Calculated properties

LiSnSb in P3m1 was studied in vdW-DF-C09 (remark: doubtful: it relaxed to a cell whose proportions differ from the given one's by over 8%), where its bulk modulus K equals 27 GPa.

Within DFT (PBEsol), RbK₂H₂F in #139 is found to have a bulk modulus K of 19 GPa.

Within MACE-MPA-0 (machine-learned potential), Sr2ZnO3 in Immm is found to have a bulk modulus K of 95 GPa.

TiSiN2O in Cc was studied in r2SCAN meta-GGA, where its bulk modulus K equals 112 GPa.

monoclinic K$_{2}$HgBr$_{3}$Cl in Cm was studied in DFT (PBEsol), where its bulk modulus K equals 18 GPa.

Within SevenNet-0 (machine-learned potential), monoclinic Al$_{2}$Ge$_{2}$O$_{7}$ in C2/m is found to have a bulk modulus K of 167 GPa.

trigonal HgBe$_{7}$S$_{5}$Se$_{3}$ in P3m1 was studied in DFT (PBEsol), where its bulk modulus K equals 83 GPa.

Within DFT (PBEsol), scheelite ScVO$_{4}$ is found to have a bulk modulus K of 172 GPa. When ScVO4 (zircon, I41/amd) is measured, the bulk modulus is 178 GPa (300 K, high-pressure powder XRD).